First-principles data

Crystal; Symmetry; Theory; Remark; Result; experiment
intermetallic RhIn; P6/mmm; DFT (r2SCAN); -; "largest atomic moment 0.28 μB; magnetisation 0.00 T; size of the spin polarisation at Fermi level 0.0 %; lead of parallel spins over the best other order -9 meV per magnetic atom"; -
rubidium sodium molybdenum fluoride (Rb2NaMoF6); P4/mmm; r2SCAN+U; -; "largest atomic moment 1.70 μB; magnetisation 0.00 T; lead of parallel spins over the best other order -17 meV per magnetic atom"; -
CrSiS3; Cmce; DFT-PBE; -; "largest atomic moment 2.64 μB; magnetisation 0.00 T; lead of parallel spins over the best other order -68 meV per magnetic atom"; -
gadolinium cobalt germanide (GdCoGe); Pnma; DFT (r2SCAN); -; "largest atomic moment 7.06 μB; magnetisation 0.00 T; size of the spin polarisation at Fermi level 0.0 %"; -
TbMnO4; I41/amd; r2SCAN+U; 4f moments left out; "largest atomic moment 1.53 μB; magnetisation 0.00 T; lead of parallel spins over the best other order -6 meV per magnetic atom"; -
intermetallic Zr4Ti3Cu6; R-3m; DFT (r2SCAN); -; "largest atomic moment 0.65 μB; magnetisation 0.00 T; size of the spin polarisation at Fermi level 0.0 %; lead of parallel spins over the best other order -35.9 meV per magnetic atom"; -
lithium iron chloride (Li2FeCl4); Cmmm; r2SCAN+rVV10; -; "largest atomic moment 3.54 μB; magnetisation 0.00 T"; -
WBrCl2; C2/c; r2SCAN+U+rVV10; -; "largest atomic moment 1.91 μB; magnetisation 0.00 T; lead of parallel spins over the best other order -5 meV per magnetic atom"; -
iron tantalum vanadium oxide (Fe2TaVO6); R3; DFT (r2SCAN); -; "largest atomic moment 3.54 μB; magnetisation 0.22 T; lead of parallel spins over the best other order -106.6 meV per magnetic atom"; -
intermetallic EuPdSn2; Cmcm; DFT (r2SCAN); -; "largest atomic moment 6.83 μB; magnetisation 0.85 T; size of the spin polarisation at Fermi level 30 %; lead of parallel spins over the best other order 0.0 meV per magnetic atom"; -
cesium cobalt oxide (Cs5Co2O7); Cmcm; r2SCAN+U; -; "largest atomic moment 2.84 μB; magnetisation 0.00 T; lead of parallel spins over the best other order -291 meV per magnetic atom"; -
HgCr2Se4; Fd-3m; r2SCAN+rVV10; -; "largest atomic moment 2.93 μB; magnetisation 0.45 T; lead of parallel spins over the best other order 22 meV per magnetic atom"; ordered moment 3 μB (for Cr, 2 K, saturation magnetization per Cr ion), net moment 0.857 μB/atom (give or take 0.1, at 2 K, by magnetometry, on a single crystal)
Ca5Ti3F16; F222; DFT (r2SCAN); the magnetic order is undecided; "largest atomic moment 1.48 μB; magnetisation 0.23 T"; -
manganese ruthenium bromide (MnRuBr5); C2/m; r2SCAN+U+rVV10; -; "largest atomic moment 4.50 μB; magnetisation 0.00 T; lead of parallel spins over the best other order -4 meV per magnetic atom"; -
Na2FeScS4; P2/m; DFT (r2SCAN); -; "largest atomic moment 3.85 μB; magnetisation 0.00 T; lead of parallel spins over the best other order -52 meV per magnetic atom"; -
lanthanum manganese nitride (LaMn3N); Pm-3m; DFT (r2SCAN); -; "largest atomic moment 3.18 μB; magnetisation 1.40 T; size of the spin polarisation at Fermi level 64 %; lead of parallel spins over the best other order 46 meV per magnetic atom"; -
rubidium gold fluoride (Rb2AuF4); I4/mmm; DFT (r2SCAN); -; "largest atomic moment 0.57 μB; magnetisation 0.08 T; size of the spin polarisation at Fermi level 87 %; lead of parallel spins over the best other order 0.0 meV per magnetic atom"; -
intermetallic TcCo3; P6_3/mmc; DFT (r2SCAN); -; "largest atomic moment 1.49 μB; magnetisation 0.00 T; size of the spin polarisation at Fermi level 0.0 %; lead of parallel spins over the best other order -48 meV per magnetic atom"; -
manganese thorium nitride (Mn4ThN4); I4/m; r2SCAN+rVV10; -; "largest atomic moment 3.31 μB; magnetisation 0.00 T; size of the spin polarisation at Fermi level 0.0 %; lead of parallel spins over the best other order -358 meV per magnetic atom"; -
Cr3AsN; I4/mcm; DFT (r2SCAN); -; "largest atomic moment 2.56 μB; magnetisation 0.21 T; size of the spin polarisation at Fermi level 13 %; lead of parallel spins over the best other order -255 meV per magnetic atom"; -
Cs2CoSiO5; Aem2; DFT (r2SCAN); -; "largest atomic moment 2.73 μB; magnetisation 0.00 T; lead of parallel spins over the best other order -316 meV per magnetic atom"; -
Co3CrO4(OH)4; P-1; r2SCAN+rVV10; -; "largest atomic moment 2.34 μB; magnetisation 0.00 T; lead of parallel spins over the best other order -9 meV per magnetic atom"; -
TiVO3; R3c; PBE+U; -; "largest atomic moment 2.00 μB; magnetisation 0.00 T; lead of parallel spins over the best other order -54 meV per magnetic atom"; -
Eu3Ir4Ge4; I-43m; DFT (r2SCAN); -; "largest atomic moment 6.76 μB; magnetisation 0.00 T; size of the spin polarisation at Fermi level 0.0 %; lead of parallel spins over the best other order -4 meV per magnetic atom"; -
silver nickel fluoride (AgNiF3); R-3c; r2SCAN+U; -; "largest atomic moment 1.74 μB; magnetisation 0.00 T; lead of parallel spins over the best other order -52.6 meV per magnetic atom"; -
zinc cobalt tungsten oxide (ZnCoW2O8); P2; r2SCAN+U; -; "largest atomic moment 2.62 μB; magnetisation 0.00 T; lead of parallel spins over the best other order -1 meV per magnetic atom"; -
Os2WMo2Cl15; R32; r2SCAN+U+rVV10; the magnetic order is undecided; "largest atomic moment 2.13 μB; magnetisation 0.07 T"; -
lithium nickel oxide (LiNi2O4); R-3m; r2SCAN+U; -; "largest atomic moment 1.66 μB; magnetisation 0.00 T; lead of parallel spins over the best other order -3 meV per magnetic atom"; -
Zr2Mn4BeN2; I4mm; r2SCAN+rVV10; -; "largest atomic moment 3.76 μB; magnetisation 0.03 T; size of the spin polarisation at Fermi level 6 %"; -
lanthanum scandium sulfide (LaSc6S8); R-3; DFT-PBE; -; "largest atomic moment 0.07 μB; magnetisation 0.03 T; size of the spin polarisation at Fermi level 39 %; lead of parallel spins over the best other order 1 meV per magnetic atom"; -
NaGdCl4; P-1; r2SCAN+rVV10; the magnetic order is undecided; "largest atomic moment 6.94 μB; magnetisation 0.00 T; lead of parallel spins over the best other order 0.0 meV per magnetic atom"; -
cesium iron fluoride (CsFe2F7); Cmcm; r2SCAN+U; -; "largest atomic moment 4.07 μB; magnetisation 0.00 T; lead of parallel spins over the best other order -95 meV per magnetic atom"; -